Formula; Space group; Case; expt.; Theory; Remark; Result
Sr3CdIrO6; R-3c; -; -; r2SCAN; doubtful; "density of states within about 0.4 eV of the Fermi level 0.295 states/eV per atom; spin polarisation near the Fermi level -70.99 %"
orthorhombic Cu2GeSe3; Imm2; -; -; PBEsol; -; density of states within about 0.4 eV of the Fermi level 0.192 states/eV per atom
Cu3CdGe4O8; Pm; -; -; optB88-vdW; -; density of states within about 0.4 eV of the Fermi level 0.478 states/eV per atom
NbW2Mo; P2/m; -; -; SCAN; -; density of states within about 0.4 eV of the Fermi level 0.410 states/eV per atom
NiO; -; 2D slab; -; PBEsol; -; "density of states within about 0.4 eV of the Fermi level 0.917 states/eV per atom; spin polarisation near the Fermi level -40.06 %; largest spin moment on one atom 0.768 μB"
ZrTiMo4N6; P-3m1; -; -; r2SCAN+rVV10; -; density of states within about 0.4 eV of the Fermi level 0.347 states/eV per atom
MgCo6Si4Ge2; P3m1; -1% biaxial strain in the (0001) plane; -; PBEsol; -; "density of states within about 0.4 eV of the Fermi level 0.511 states/eV per atom; energy relative to the unstrained cell 3.344 meV/atom; mean in-plane stress, positive in tension -4.323 GPa"
MnPd2Sb; P4/mmm; FM ordering; MnPd2Sb (Fm-3m): ordered moment = 4.4 μB (for Mn, magnetic and neutron diffraction study); PBE; -; "density of states within about 0.4 eV of the Fermi level 0.651 states/eV per atom; spin polarisation near the Fermi level -10.77 %; largest spin moment on one atom 3.984 μB"
Mn; P4_132; -; -; LDA; -; density of states within about 0.4 eV of the Fermi level 1.468 states/eV per atom
Ta3V8W; R3m; -; -; LAK; -; density of states within about 0.4 eV of the Fermi level 0.725 states/eV per atom
CoNi3Cu8; Pm-3m; -; -; revPBE; -; "density of states within about 0.4 eV of the Fermi level 0.864 states/eV per atom; spin polarisation near the Fermi level -24.34 %; largest spin moment on one atom 1.646 μB"
WReS4; P-3m1; -; -; rev-vdW-DF2; doubtful; density of states within about 0.4 eV of the Fermi level 0.464 states/eV per atom
Si2CGe; P3m1; -1% equibiaxial strain in (0001); -; PBE; -; density of states within about 0.4 eV of the Fermi level 0.240 states/eV per atom
klockmannite CuSe; -; (0001) in-plane biaxial strain of +1.5%, no out-of-plane cell relaxation; -; PBE; -; "density of states within about 0.4 eV of the Fermi level 0.391 states/eV per atom; energy relative to the unstrained cell 4.914 meV/atom; mean in-plane stress, positive in tension 2.572 GPa"
Ni8GeSi7; Pm; -; -; TPSS; -; density of states within about 0.4 eV of the Fermi level 0.277 states/eV per atom
VNbO4; Cmmm; spins ferromagnetic; -; r2SCAN; -; "density of states within about 0.4 eV of the Fermi level 0.420 states/eV per atom; spin polarisation near the Fermi level 83.56 %; largest spin moment on one atom 1.326 μB"
TiNb3Co8; P-4m2; -; -; PBE+rVV10L; -; "density of states within about 0.4 eV of the Fermi level 1.563 states/eV per atom; spin polarisation near the Fermi level -8.91 %; largest spin moment on one atom 0.356 μB"
In3Al3NSb5; Pm; -; -; PBE+D4; -; density of states within about 0.4 eV of the Fermi level 0.197 states/eV per atom
HfZr2NbO8; I-4; -3% uniaxial strain along [001], other dimensions held; -; LDA; doubtful; density of states within about 0.4 eV of the Fermi level 0.327 states/eV per atom
HfZrMn4; P6_3mc; treated as non-magnetic; -; RPBE; -; density of states within about 0.4 eV of the Fermi level 1.344 states/eV per atom
TaSTe; F-43m; -; -; PBE; doubtful: the average over energy may be far from the value at the Fermi level itself, and can even change the other way; density of states within about 0.4 eV of the Fermi level 0.651 states/eV per atom
SnW3O8; R-3; on the lattice of Zr3SnO8; -; PW91; -; density of states within about 0.4 eV of the Fermi level 0.397 states/eV per atom
CuGe2Zn3O6; P4mm; -; -; LDA+U; doubtful; density of states within about 0.4 eV of the Fermi level 0.158 states/eV per atom
Ni; Fm-3m; -; -; AM05; doubtful: the average over energy may be far from the value at the Fermi level itself, and can even change the other way; density of states within about 0.4 eV of the Fermi level 2.201 states/eV per atom
CoGe2; Cmce; -; -; PBEsol; -; density of states within about 0.4 eV of the Fermi level 0.406 states/eV per atom
Fe9Ga2Al; I4/mmm; -; -; vdW-DF-cx; -; "density of states within about 0.4 eV of the Fermi level 0.947 states/eV per atom; spin polarisation near the Fermi level -39.21 %; largest spin moment on one atom 2.403 μB"
NbW2MoSi8; P2/m; +1% equibiaxial strain in (010); -; PBE+SOC; -; density of states within about 0.4 eV of the Fermi level 0.214 states/eV per atom
Ag2Ni3SbO8; R-3m; -; -; PBEsol; -; "density of states within about 0.4 eV of the Fermi level 0.451 states/eV per atom; spin polarisation near the Fermi level 68.54 %; largest spin moment on one atom 0.770 μB"
Ga2InB3As6; P3m1; -; -; LDA; -; density of states within about 0.4 eV of the Fermi level 0.394 states/eV per atom
Ca3MnReSe7; I4mm; -; -; LDA; -; "density of states within about 0.4 eV of the Fermi level 0.552 states/eV per atom; spin polarisation near the Fermi level -5.52 %; largest spin moment on one atom 3.267 μB"
TiMo2ReS8; Imm2; -0.5% uniaxial strain along [100]; -; PBE+D3(BJ); -; "density of states within about 0.4 eV of the Fermi level 0.187 states/eV per atom; energy relative to the unstrained cell 0.337 meV/atom; uniaxial stress, positive in tension -1.049 GPa"
W3MoSi8; C2/m; -; -; r2SCAN+rVV10; -; density of states within about 0.4 eV of the Fermi level 0.095 states/eV per atom